{"formula": "Au5Sn", "sg": "R32", "case": "neutral tin vacancy defect (VSn), 24-atom supercell", "xc": "LDA", "remark": "doubtful", "density of states within about 0.4 eV of the Fermi energy [states/eV per atom]": 0.357}
{"formula": "BiSbTeSe2", "case": "sheet", "xc": "WC", "remark": "doubtful: it includes the strain energy of another functional's geometry", "mixing energy relative to isostructural BiSbTe3 and BiSbSe3 sheets [meV per atom]": 20.88}
{"formula": "ZrTiSe3S", "sg": "Amm2", "xc": "MACE-MPA-0 (machine-learned potential)", "Hill-averaged shear modulus G_H [GPa]": 22.64, "isotropic Young's modulus in the Voigt–Reuss–Hill (VRH) scheme [GPa]": 60.27, "highest zone-center phonon frequency of the computed cell [1/cm]": 292.1}
{"formula": "wurtzite indium nitride", "sg": "P63mc", "case": "(11-20) surface plane, 7.1 Å thick", "xc": "r2SCAN", "computed bandgap energy [eV]": 0.75, "measured": "bulk InN (P63mc): band gap = 0.7 eV (photoluminescence)"}
{"formula": "MoSSe", "sg": "P-6m2", "case": "molybdenum-site aluminum (AlMo) (next to 6 S), 1/8 substitution", "xc": "r²SCAN+rVV10", "remark": "doubtful: it includes the strain energy of another functional's geometry", "substitution energy [eV]": 2.85}
{"formula": "B20 NiSi", "sg": "P213", "case": "(001) surface, 9.0 Å film", "xc": "PW91", "density of states within about 0.2 eV of the Fermi energy [states/eV per atom]": 0.343}
{"formula": "matlockite PbFCl", "sg": "P4/nmm", "case": "(100) surface plane, 6.0 Å thick", "xc": "PBE", "IP [eV]": 6.31}
{"formula": "LiLaSnP2", "sg": "Pmmm", "xc": "PBEsol", "ΔH_f [eV atom⁻¹]": -0.79}
{"formula": "BaZrO3 (barium zirconate)", "sg": "Cmmm", "case": "neutral barium vacancy defect (VBa), biaxial ε_∥ = +0.8% on (110), 30 atoms/cell", "xc": "PBE", "mean radial displacement of the defect's first coordination shell (positive outward) [Å]": 0.103, "displacement d_max of the most displaced host atom [Å]": 0.123}
{"formula": "Ta2V3CN4", "sg": "I4/mmm", "case": "(110) surface plane, 4.2 Å thick", "xc": "r2SCAN", "density of states within about 0.2 eV of the Fermi energy [states/eV per atom]": 0.660}
{"formula": "ZrSn2S6", "sg": "P-3m1", "case": "zirconium-site tantalum (TaZr), 1/4 substitution", "xc": "PBE0", "computed max. energy gap near E_F [eV]": 1.128, "computed E_LUMO − E_HOMO [eV]": 0.000}
{"formula": "ZnSiN2 (zinc silicon nitride)", "sg": "P3m1", "case": "(11-20) surface plane, 6.1 Å thick", "xc": "HSEsol", "IP [eV]": 6.18}
{"formula": "beta-divanadium nitride", "sg": "P-31m", "case": "neutral interstitial boron atom (B_i), 27-atom supercell", "xc": "revPBE", "density of states within about 0.4 eV of the Fermi energy [states/eV per atom]": 0.636}
{"formula": "Sn4SSe5Te2", "sg": "P3m1", "xc": "PBE+D3(BJ)", "density of states within about 0.4 eV of the Fermi energy [states/eV per atom]": 0.280}
{"formula": "W2HfTiO8", "sg": "Pmmm", "xc": "r2SCAN", "cell volume per atom [Å3/atom]": 11.4}
{"formula": "RhAl3", "sg": "Pm-3m", "case": "(111) surface plane, 4.4 Å thick", "xc": "PBEsol", "mean distance to the closest neighbouring atom [Å]": 2.675, "distance between the top and bottom atomic planes of the slab [Å]": 2.307, "minimum interatomic distance [Å]": 2.667}
{"formula": "hexagonal close-packed technetium", "case": "(10-10) surface plane, 14.1 Å thick", "xc": "PBEsol", "E_surf [J m⁻²]": 2.94}
{"formula": "A15 Nb3Si", "xc": "LDA", "remark": "doubtful: the average over energy may be far from the value at the Fermi level itself, and can even change the other way", "density of states within about 0.4 eV of the Fermi energy [states/eV per atom]": 1.003}
{"formula": "AuAg", "sg": "P-6m2", "xc": "PBE", "density of states within about 0.2 eV of the Fermi energy [states/eV per atom]": 0.296, "avg. Fermi velocity v_F [10⁵ m/s]": 12.59}
{"formula": "InGaPSb", "sg": "P3m1", "case": "(11-20) surface plane, 8.5 Å thick", "xc": "PBE", "computed E_g^dir [eV]": 0.929}
{"formula": "Ni2AsI", "sg": "P-6m2", "case": "(11-20) surface plane, 5.6 Å thick", "xc": "PBE", "mean distance to the closest neighbouring atom [Å]": 2.383, "distance between the top and bottom atomic planes of the slab [Å]": 4.820, "minimum interatomic distance [Å]": 2.302}
{"formula": "YAlN2", "sg": "R-3m", "case": "yttrium-site zinc (ZnY), 1/7 substitution", "xc": "r2SCAN", "substitution energy [eV]": 4.10}
{"formula": "hexagonal close-packed ruthenium", "xc": "EAM (force field)", "cell volume per atom [Å3/atom]": 13.6, "measured": "volume = 13.55 Å³/atom (diffraction)"}
{"formula": "beta-thorium tetrachloride", "case": "(110) surface plane, 9.0 Å thick", "xc": "r²SCAN+rVV10", "remark": "doubtful: it includes the strain energy of another functional's geometry", "E_surf [J m⁻²]": 0.42}
{"formula": "PdNiGe2", "sg": "Pmn21", "case": "(100) surface plane, 7.0 Å thick", "xc": "PBE", "vacuum work function [eV]": 4.50}
{"formula": "Al4P2AsSb", "sg": "Cm", "xc": "PET-OMAD-S+D3(BJ) (machine-learned potential)", "Hill-averaged shear modulus G_H [GPa]": 33.45, "isotropic Young's modulus in the Voigt–Reuss–Hill (VRH) scheme [GPa]": 87.03, "Poisson's ratio (Voigt–Reuss–Hill average)": 0.301, "Vickers hardness (empirical model) [GPa]": 5.050, "speed of sound (longitudinal, polycrystalline) [km s⁻¹]": 5.874, "speed of sound (shear waves, polycrystal) [km s⁻¹]": 3.134}
{"formula": "Ti4C3", "sg": "R-3m", "case": "N substituting for C (6-fold site), 1 in 12", "xc": "PBE", "substitution energy [eV]": -1.28}
{"formula": "LaH2F", "sg": "P6/mmm", "xc": "HSE03", "computed max. energy gap near E_F [eV]": 3.108, "computed E_LUMO − E_HOMO [eV]": 3.108}
{"formula": "Pd8PI", "sg": "P-4", "case": "phosphorus-site arsenic (AsP), 1/4 substitution", "xc": "PET-OMat-S (machine-learned potential)", "substitution energy [eV]": 0.79}
{"formula": "B1 cadmium oxide", "case": "(001) surface plane, 14.1 Å thick", "xc": "WC", "E_surf [J m⁻²]": 0.67, "measured": "CdO (Fm-3m): mean surface energy = 0.5 J/m² (rough surface enthalpy from heat of dissolution of powder, heat of solution calorimetry)"}
{"formula": "ordered Mg0.5Zn0.5F2", "sg": "Cmmm", "xc": "GLLB-SC", "computed E_g^dir [eV]": 8.774}
{"formula": "stishovite (SiO2)", "sg": "P42/mnm", "case": "(110) surface, 8.9 Å film", "xc": "PBE", "IP [eV]": 7.72, "measured": "SiO2 (amorphous): ionisation energy = 9.4 eV"}